Computed values

compound	symmetry	functional	result	experimental value
HgCl₂	#62	HSE06	computed Eg^dir 4.17 eV	optical gap 4.45 eV (300 K, optical absorption edge)
ZrBrCl	#12	HSE06	computed Eg^dir 1.10 eV	-
Ag₂BaO₂	#141	HSE06	computed Eg^dir 3.09 eV; ρ 6.79 g/cc; energy above the convex hull of competing phases 14 meV per atom	-
ScLiSe₂	#74	HSE06	computed Eg^dir 1.17 eV	-
BiAc₃Se₃	#5	r²SCAN+rVV10	computed Eg^dir 0.82 eV	-
perovskite GaLuO₃	#62	HSE06	computed Eg^dir 5.72 eV; ρ 9.08 g/cc	GaLuO3 (phase not stated): density 8.8 g/cm³
Ba2Mn3Sb2Te2	P-4m2	HSE06	computed Eg^dir 1.20 eV	-
AsHBr₂	#4	HSE06	computed Eg^dir 3.72 eV	-
TaGaO₄	#29	HSEsol	computed Eg^dir 4.61 eV; computed electronic band gap Eg with SOC included 4.36 eV; ρ 9.07 g/cc; energy above the convex hull of competing phases 86 meV per atom	TaGaO4 (P2/c): band gap 4.61 eV (powder, diffuse reflectance)
FeCa₄O₅	#166	r²SCAN+U+rVV10	computed Eg^dir 2.91 eV	-
P₂Te₂O₉	#9	HSE06	computed Eg^dir 5.09 eV; computed electronic band gap Eg with SOC included 4.95 eV	band gap 4.3 eV
Be₂CuNaO₄	#12	HSE06	computed Eg^dir 2.38 eV	-